revTPSS run on Fe2Ir2Si2TiZr (P-4m2) (remark: doubtful: it includes the strain energy of another functional's geometry) finished: E_f = -0.67 eV/atom
MACE-MPA-0 (machine-learned potential) run on cubic CsPbCl3 (Pm-3m), -3% biaxial strain in the (001) plane finished: atomic volume = 36.3 A^3/atom [experiment: unstrained CsPbCl3 (Pm-3m): volume 35.22 Å³/atom (diffraction)]
r²SCAN run on MgHg2Be2Te5 (R3m), at 4 GPa finished: volume strain εV = -7.380 %
LDA run on Ge2HfNiPt2 (P-4m2) finished: density of electronic states g(E) within roughly 0.2 eV on either side of the Fermi level = 0.564 states/eV per atom